Simulation summary

Formula & Symmetry & Case & Functional & Remark & Result & experimental value \\
\hline
HfZr2AlC4 & Pmmm & - & r2SCAN meta-GGA & - & density of states within about 0.4 eV of the Fermi level 0.358 states/eV per atom & - \\
orthorhombic BAlN$_{2}$ & Pmn2$_{1}$ & - & DFT (PBEsol) & - & static dielectric constant 9.6 & - \\
rhombohedral magnesium metasilicate & R32 & - & MACE-MPA-0 (machine-learned potential) & - & elastic constant C44 117.6 GPa; highest zone-centre vibration of the computed cell 809.8 cm⁻¹; Poisson's ratio (Hill average) 0.260; longitudinal speed of sound in a polycrystal 9.836 km/s; transverse speed of sound in a polycrystal 5.599 km/s; elastic Debye temperature 893.2 K & MgSiO3 (Pbca): Poisson's ratio = 0.215 (295 K, Voigt-Reuss-Hill average of measured elastic constants), Debye temperature = 732 K (single crystal, from elastic constants, mean sound speed from measured single-crystal elastic constants); MgSiO3 (perovskite, Pnma): longitudinal speed of sound = 11.04 km/s (298 K, Brillouin scattering), transverse speed of sound = 6.7 km/s (isotropic aggregate value) \\
rhombohedral KNbO3 & R3m & Ru substituting for Nb, 1 in 7 & DFT (PBE) & - & net spin moment of the cell 3.002 μB; largest spin moment on one atom 1.745 μB & - \\
orthorhombic VTaO$_{4}$ & Cmmm & (0 1 0) face, d$_{slab}$ = 13.3 Å & MACE-MPA-0 (machine-learned potential) & - & surface energy 0.48 J/m2 & - \\
orthorhombic silica & Pna2$_{1}$ & Sb incorporated on the Si sublattice (SbSi), 12.5% Sb substitution & DFT (PBEsol) & - & net spin moment of the cell 1 μB; largest spin moment on one atom 0.217 μB & - \\
tetragonal HfZrSi$_{2}$O$_{8}$ & I$\bar{4}$ & N incorporated on the O sublattice (NO) (site 1 of 2), sublattice concentration 1/16 & DFT (PBEsol) & - & net spin moment of the cell 1 μB & - \\
monoclinic PtNi$_{3}$Si$_{4}$ & Pm & Pd incorporated on the Ni sublattice (PdNi) (site 3 of 3), 16.7% Pd substitution & DFT (PBE) & - & lattice constant a 5.344 Å; lattice constant b 3.439 Å; lattice constant c 5.840 Å; mean distance from the doped site to its 10 nearest neighbours 2.618 Å; change in volume per atom 2.891 % & - \\
monoclinic Y$_{2}$Lu$_{2}$O$_{3}$S$_{3}$ & Pm & - & DFT (PBEsol) & - & mean electron effective mass 0.77 m_e & - \\
L10 MnGa & P4/mmm & (101) surface, 10.9 Å film & DFT (PBEsol) & - & net magnetic moment 1.38 μB/atom & - \\
2H-WSSe & - & two-dimensional crystal, 1 monolayer & HSE06@PBE & - & calculated band gap 2.37 eV & WSSe (P3m1): optical gap = 1.84 eV (film, 1 layer, photoluminescence band centre) \\
Sn & Fm-3m & (110) surface, 6.8 Å film & DFT (PBE) & - & density of states within about 0.2 eV of the Fermi level 0.431 states/eV per atom & - \\
scheelite-type strontium tungstate & - & - & DFT (PBEsol) & - & lattice constant a 5.406 Å; lattice constant c 11.84 Å; density 6.437 g/cm³; mean distance to the nearest neighbour 1.914 Å; shortest distance between two atoms 1.786 Å & a = 5.411, c = 11.924 Å (tetragonal), density = 6.354 g/cm³ (scheelite) \\
cubic chromium & Im$\bar{3}$m & (1 1 1) face, d$_{slab}$ = 6.5 Å & LDA (VWN) & - & density of states within about 0.2 eV of the Fermi level 1.314 states/eV per atom & - \\
cubic SrHfO3 & Pm-3m & neutral Hf vacancy, 40-atom cell & DFT (PBE) & doubtful: the moment doesn't fit the electron count, so bands are partly filled on this k-mesh & net spin moment of the cell 2.339 μB; largest spin moment on one atom 0.330 μB & - \\
Ba2Zr2N3F3 & P-4m2 & neutral F vacancy (4-fold site), 30-atom cell, from the pure elements & SevenNet-0 (machine-learned potential) & - & formation energy 5.55 eV & - \\
cubic rubidium selenide & - & (1 1 0) face, d$_{slab}$ = 5.7 Å & PBE0@PBE & - & calculated smallest direct gap 3.116 eV & - \\
triclinic YTaBr$_{5}$Cl$_{3}$ & P1 & - & PET-OMat-S+D3(BJ) (machine-learned potential) & - & volume 31.2 Å³/atom & - \\
rhombohedral RhPt & R$\bar{3}$m & - & BLYP & - & density of states within about 0.2 eV of the Fermi level 1.798 states/eV per atom; mean Fermi velocity 4.044 10⁵ m/s & - \\
monoclinic In$_{3}$AlP$_{2}$As$_{2}$ & Cm & (0 1 0) face, d$_{slab}$ = 10.4 Å & DFT (PBEsol) & - & surface energy 0.66 J/m2 & - \\
monoclinic SiGe$_{4}$C$_{7}$ & Cm & - & r2SCAN meta-GGA & - & formation energy 0.80 eV/atom & - \\
triclinic Ga$_{6}$AlAs$_{6}$Sb & P1 & neutral Sb-on-Ga antisite defect (SbGa) (site 3 of 6), 28-atom supercell, referenced to the pure elements & SevenNet-l3i5 (machine-learned potential) & - & formation energy 1.43 eV & - \\
orthorhombic VCoSi & Pnma & (1 0 0) face, d$_{slab}$ = 11.8 Å & MS2 & - & density of states within about 0.2 eV of the Fermi level 0.578 states/eV per atom & - \\
L10 PdAu & - & (1 1 0) face, d$_{slab}$ = 12.0 Å & r2SCAN meta-GGA & doubtful & density of states within about 0.2 eV of the Fermi level 0.605 states/eV per atom & - \\
zinc-blende InSb & F-43m & - & DFT (PBEsol) & doubtful & highest zone-centre vibration of the computed cell 170.2 cm⁻¹ & - \\
2H-WSe2 & P63/mmc & neutral W vacancy, 24-atom cell & r2SCAN+rVV10 & doubtful: the moment doesn't fit the electron count, so bands are partly filled on this k-mesh & net spin moment of the cell 1.875 μB; largest spin moment on one atom 0.290 μB & - \\
orthorhombic BaAg$_{2}$TiSe$_{4}$ & I222 & (0 1 0) face, d$_{slab}$ = 3.7 Å & DFT (PBE) & - & calculated smallest direct gap 1.729 eV & - \\
tetragonal TiCo$_{2}$Al & P4/mmm & - & DFT (PBE) & - & lattice constant a 2.942 Å; lattice constant c 5.773 Å; density 6.404 g/cm³; mean distance to the nearest neighbour 2.531 Å; shortest distance between two atoms 2.530 Å & - \\
monoclinic In$_{4}$BrCl$_{3}$ & Cm & - & r2SCAN meta-GGA & - & volume 30.5 Å³/atom & - \\
tetragonal LaSi$_{2}$NbO$_{8}$ & I$\bar{4}$m2 & (1 0 0) face, d$_{slab}$ = 10.4 Å & DFT (PBE) & - & ionization energy 6.90 eV & - \\
Ni3Zn3Ge2 & Pmm2 & Si substituting for Ge (site 1 of 2), 25% Si & WC & - & density of states within about 0.4 eV of the Fermi level 0.412 states/eV per atom & - \\
K4NaCl5 & Immm & (010) surface, 9.2 Å film & HSE06@PBE & - & calculated smallest direct gap 6.191 eV & - \\